Calculated properties

| compound | symmetry | functional | remark | result | measured |
|---|---|---|---|---|---|
| tetragonal Au4 In2 La1 | I4/mmm | hybrid DFT (HSE06) | - | calculated energy band gap 0.00 eV | - |
| trigonal Hg1 Mg3 O4 | P3m1 | DFT (PBEsol) | - | K0 111 GPa | - |
| hexagonal Y1 Zn5 | P6/mmm | DFT (r2SCAN) | - | volume per atom 16.5 Å³ per atom | volume = 17.00 Å³/atom (diffraction) |
| MgGa2Te4 | P-42m | DFT (PBEsol) | - | lowest optical-branch frequency at the BZ center (negative for an imaginary mode) 49.90 cm^-1 | - |
| trigonal As2 In6 P3 Sb1 | P3m1 | DFT (r2SCAN) | - | density ρ 5.177 g/cm3; average nearest-neighbor distance ⟨dNN⟩ 2.604 angstrom; a-axis length 4.287 angstrom; length of lattice vector c 21.23 angstrom; In-site bond length averaged over the 4 nearest neighbours 2.637 angstrom | - |
| Mg3ZrTi2N6 | C2/m | DFT (PBEsol) | - | hole effective mass (harmonic mean over directions) 0.424 m_0; arithmetic mean of the Voigt and Reuss shear moduli 148.6 GPa; Young's modulus (Voigt–Reuss–Hill average) 358.1 GPa; frequency of the highest optical mode at Γ in the computed cell 682.9 cm^-1; mixing enthalpy with respect to R-3m MgTiN2 and R-3m MgZrN2 22.20 meV/atom; Poisson's ratio (Hill) 0.205 | - |
| Sc6AlGaN2 | Fm-3m | DFT (LDA) | - | formation energy -1.33 eV atom⁻¹ | - |
| KMg4Sb3 | R-3m | DFT (PBEsol) | doubtful | relative permittivity εr (electronic contribution, averaged over directions) 9.294; average lattice thermal conductivity at 300 K 2.287 W/(m·K); κL (⊥ c, 300 K) 2.840 W/(m·K); lattice thermal conductivity in the c direction at 300 K 1.182 W/(m·K); orientation-averaged phonon thermal conductivity at 300 K for isotopically pure material 2.303 W/(m·K); zero-frequency electronic refractive index (directional average) 3.049 | - |